{"compound": "Al2O3", "space_group": "R3m, #160", "method": "HSE06@PBE", "computed E_g [eV]": 5.92, "expt.": "Al2O3 (phase not stated): band gap = 8.7 eV (approximate value)"}
{"compound": "In2S2Se", "space_group": "P-3m1, #164", "method": "HSE06+D3(BJ)", "computed E_g [eV]": 0.00}
{"compound": "TiTaO4", "space_group": "Cmmm", "system": "at 10 GPa", "method": "WC", "computed E_g [eV]": 0.00}
{"compound": "GeSi7", "space_group": "Amm2, #38", "system": "+0.5% biaxial strain in the (100) plane", "method": "PBE0", "computed E_g [eV]": 1.77}
{"compound": "cubic perovskite HfPbO3", "method": "GLLB-SC", "computed E_g [eV]": 4.69, "expt.": "HfPbO3 (perovskite, Pbam): band gap = 3.4 eV (optical measurement)"}
{"compound": "cubic ZrCaO3", "space_group": "Pm-3m, #221", "system": "at 2.5 GPa", "method": "DFT (LDA)", "computed E_g [eV]": 3.27}
{"compound": "In4Se3S", "space_group": "P3m1, #156", "system": "+1% biaxial strain in the (0001) plane", "method": "DFT-HSE06", "computed E_g [eV]": 0.98}
{"compound": "Zn3GeO4", "space_group": "R3m, #160", "system": "+1% biaxial strain in the (0001) plane", "method": "DFT (LDA)", "remark": "doubtful: the gap is so narrow that the bands may be crossed or inverted", "computed E_g [eV]": 0.11}
{"compound": "Sc5InN6", "space_group": "Cmmm", "system": "+2% biaxial strain in the (100) plane, other dimensions held", "method": "DFT-PBE", "computed E_g [eV]": 0.42}
{"compound": "PdO2", "space_group": "P42/mnm, #136", "system": "at 8 GPa", "method": "revPBE", "computed E_g [eV]": 0.00}
{"compound": "ZnNi2TiSr", "space_group": "Amm2, #38", "system": "+2% biaxial strain in the (001) plane", "method": "DFT-PBEsol", "computed E_g [eV]": 0.00}
{"compound": "ZrSiO4", "space_group": "P4/nbm, #125", "method": "HSE06@PBE", "computed E_g [eV]": 5.48, "expt.": "ZrSiO4 (phase not stated): band gap = 6.5 eV"}